Calculated properties

Within HSE06@PBE, spinel CdIn2O4 (space group Fd-3m) (-1% equibiaxial strain in (110)) is found to have a theoretical E_gap of 2.31 eV. the barium samarium protactinium oxide Ba2SmPaO6 (space group Fm-3m) was studied in MACE-MPA-0 (machine-learned potential), where its volume equals 18.1 Å³ per atom. Within r²SCAN0, the calcium hafnium tin oxide Ca2HfSnO6 (space group Amm2) is found to have a theoretical min. direct gap of 6.077 eV. Within MS2, FeNi intermetallic (space group Pm-3m) is found to have a net spin moment of 1.80 μB per atom. When Fe0.5Ni0.5 (alloy, Fm-3m) is measured, the saturation moment per atom is 1.65 μB (magnetisation). Within MACE-MPA-0 (machine-learned potential), the palladium oxide PdO (space group Fm-3m) is found to have a volume of 11.5 Å³ per atom. Experiment gives PdO (P42/mmc) a volume of 12.23 Å³/atom (diffraction). Within GFN1-xTB (tight binding), the tungsten molybdenum tin sulfide W2MoSnS8 (space group P-6m2) (remark: doubtful: it relaxed to a cell whose proportions differ from the given one's by over 8%) is found to have a volume of 17.1 Å³ per atom. Zn5S3Se2 (space group R3m) (-1.5% equibiaxial strain in (10-10)) was studied in MACE-MPA-0 (machine-learned potential), where its strain energy Es equals 3.541 meV atom⁻¹ and its mean in-plane stress σ∥ (positive = tensile) equals -1.760 GPa. the cesium lutetium titanium oxide CsLuTi2O6 (space group Amm2) was studied in SevenNet-l3i5 (machine-learned potential), where its volume equals 13.4 Å³ per atom. Within DFT-LDA, SnPbGe2 (space group P-4m2) is found to have a DOS at the Fermi level of 0.119 states/eV per atom. Within DFT (PBEsol), ThPd intermetallic (space group Pnma) (+1% equibiaxial strain in (001)) is found to have a density of states N(E) averaged over approximately EF ± 0.2 eV of 0.856 states/eV per atom, a strain energy Es of 1.132 meV atom⁻¹ and a mean in-plane stress σ∥ (positive = tensile) of 0.792 GPa. Within DFT (PBE), Mn2Fe4CdPb intermetallic (space group R-3m) (lattice fixed to that of Mn2Fe4CdGe) is found to have a net spin moment of 1.48 μB per atom. Within DFT (PBE), the iron palladium arsenide Fe2PdAs (space group I-4) is found to have a formation enthalpy of -0.08 eV per atom.